First-principles data

* NbP [#160], cell parameters taken from ZrP: HSE06 computed band gap 0.00 eV [lab value: unstrained NbP (I41md): band gap = 0 eV (a metal, no gap)]
* ScZrSi2P2 [#99]: r2SCAN formation energy -0.74 eV/atom
* TiCu3S4 [P-43m]: PBEsol bulk modulus 38 GPa
* TaRhCo [#194], +1.5% (0001) biaxial strain: r2SCAN strain normal to the (0001) plane -0.947 %
* CsK2InCl6 [#148]: HSE06 computed band gap 5.23 eV
* Si3Ni2 [#139]: LDA volume 11.6 Å³/atom
* HfPtPdCu [I-4m2], +2.4% biaxial strain in the (001) plane, other dimensions held: MACE-MPA-0 (machine-learned potential) lowest optical phonon at the zone centre (negative if imaginary) 98.39 cm⁻¹
* Sr6Ir3Zn2Cd [#8]: PBEsol longitudinal speed of sound in a polycrystal 2.552 km/s, transverse speed of sound in a polycrystal 1.269 km/s, elastic Debye temperature 132.8 K
* HfAg2 [#129], P = 7.5 GPa: PBEsol density of states within about 0.2 eV of the Fermi level 0.354 states/eV per atom
* HgPtCl6 [C2/m]: r2SCAN+D3(BJ) hole mass (harmonic mean over directions) 1.792 m_e
* Hf2InN [R3m]: RPA@r2SCAN formation energy -1.02 eV/atom
* SrCaSn3O8 [#8]: r2SCAN highest zone-centre vibration of the computed cell 625.9 cm⁻¹, energy of mixing from Ca2Sn3O8 and Sr2Sn3O8 in the C2/m structure 5.640 meV/atom
* Lu2Se3 [#11]: PBEsol volume 24.0 Å³/atom
* Al2In2N2PAs [#25]: LDA (remark: without LO-TO splitting) highest zone-center phonon 590 cm-1
* GaAl3N3P [#38], P = 1.5 GPa: HSE06 volume 12.6 Å³/atom
* CdMg2SeTe2 [#119]: LAK (remark: doubtful: it includes the strain energy of another functional's geometry) formation energy -0.97 eV/atom